Simulation summary

## SrEu (Cmmm), +3% shear strain between [010] and [001]
DFT-PBEsol results
net magnetic moment: 0.00 μB per atom

## Ba2ZrPbO6 (Fm-3m)
DFT-PBEsol results
lowest optical phonon at the zone centre (negative if imaginary): -103.4 cm⁻¹
mean electronic relative permittivity: 5.192
long-wavelength refractive index (mean over directions): 2.279
birefringence (extraordinary less ordinary index): 0.000

## Ag1 Au2 (P6_3/mmc, No. 194), keeping the Au2In lattice
DFT-PBE results
density of states within about 0.2 eV of the Fermi level: 0.273 states/eV per atom

## Al3 As3 In2 Sb2 (R3m, No. 160)
DFT-PBEsol results
formation energy: -0.20 eV per atom

## Ag1 Cu2 Sn1 (R3m, No. 160), at a pressure of 2 GPa
DFT-r2SCAN results
density of states within about 0.2 eV of the Fermi level: 0.208 states/eV per atom

## EuMoB2 (Imma)
PBE+U results
formation energy: 0.07 eV per atom

## ordered In0.75Ga0.25N (Pm, No. 6)
PET-OMat-S (machine-learned potential) results
volume: 14.9 Å³ per atom

## SC16 AlAs
GFN1-xTB (tight binding) results
volume: 19.4 Å³ per atom
experiment: AlAs (F-43m): volume 22.67 Å³/atom (diffraction)